Computed values

Q: What does PET-OMat-S (machine-learned potential) give for CrMo2TiB4 [Amm2, orthorhombic] (+1% (100) biaxial strain)?
A: The total energy per atom referenced to zero strain is 3.284 meV atom⁻¹ and the average in-plane normal stress (+ tensile, − compressive) is 5.177 GPa.

Q: What does SevenNet-l3i5+D3(BJ) (machine-learned potential) give for InScN2 [P4/mmm, tetragonal] (uniaxially strained by -1% along [110]) (remark: without LO-TO splitting)?
A: The highest optical phonon frequency at Γ is 484 cm⁻¹.

Q: What does PBE give for Zr2HfO6 [P-3m1, trigonal]?
A: The direction-averaged hole mass mh (harmonic mean) is 0.722 m₀.

Q: What does PBEsol give for Zr2ScKO6 [Pmm2, orthorhombic] (under 6 GPa pressure)?
A: The computed direct band gap is 3.892 eV.

Task: estimate the PET-OMat-S (machine-learned potential) result for Zr2Al [I4/mcm] (-0.8% biaxial strain in the (001) plane).
Answer: total energy per atom referenced to zero strain 0.927 meV atom⁻¹ and average in-plane normal stress (+ tensile, − compressive) -0.864 GPa

Q: What does MACE-MPA-0 (machine-learned potential) give for FePdB [Ima2] (remark: without LO-TO splitting)?
A: The highest optical phonon frequency at Γ is 418 cm⁻¹.

Task: estimate the HSE06@PBE result for GeSi2O6 [C222] (+1.6% biaxial strain in the (010) plane, other dimensions held).
Answer: computed direct band gap 6.207 eV

Q: What does LDA give for PtTaS2Se2 [P-3m1, trigonal] (using the VPtS2Se2 cell parameters)?
A: The N(E) within ~0.2 eV of EF is 0.363 states/eV per atom.

Q: What does rVV10 give for PdTe2 [P-3m1] (at 3 GPa)?
A: The V/N is 25 Å3/atom.
Experimentally, PdTe2 (P-3m1) at ambient pressure has a volume of 23.90 Å³/atom (113 K, diffraction).

Q: What does PET-OMat-S+D3(BJ) (machine-learned potential) give for Ti2MgP2O10 [P2_1/c, monoclinic] (sheared by +1.5% between the [010] and [100] axes)?
A: The total energy per atom referenced to zero strain is 0.588 meV atom⁻¹ and the shear component of the stress tensor is 1.070 GPa.

Task: estimate the r2SCAN result for GaInCu2O4 [P-3m1, trigonal].
Answer: C33 427.4 GPa, C44 24.40 GPa, Voigt-Reuss-Hill Poisson ratio ν_VRH 0.361, polycrystalline longitudinal elastic wave velocity vl 5.813 km/s, S-wave velocity of the polycrystalline material 2.712 km/s and Debye temperature from elastic constants 394.2 K

Task: estimate the PBEsol result for Co9NbTa2 [P-3m1, trigonal] (uniaxially strained by +1.5% along [11-20]).
Answer: N(E) within ~0.4 eV of EF 1.098 states/eV per atom, total energy per atom referenced to zero strain 3.002 meV atom⁻¹ and axial stress under uniaxial loading (tensile positive) 5.535 GPa

Q: What does LDA give for a sheet of CdI2 (+3% biaxial strain in its plane)?
A: The ionisation energy is 6.6 eV.

Q: What does WC give for cubic perovskite RbMgF3 [Pm-3m]?
A: The computed band gap is 7.1 eV.

Task: estimate the PBEsol result for CrW2CN2 [Amm2] (-1% uniaxial strain along [100]).
Answer: longest C–X distance (X = first-shell neighbor) 2.154 angstrom and average transverse strain 0.204 %

Q: What does rev-vdW-DF2 give for WS2 [R-3m]?
A: The V/N is 18 Å3/atom.
Experiment gives WS2 (R3m) a volume of 17.74 Å³/atom (diffraction).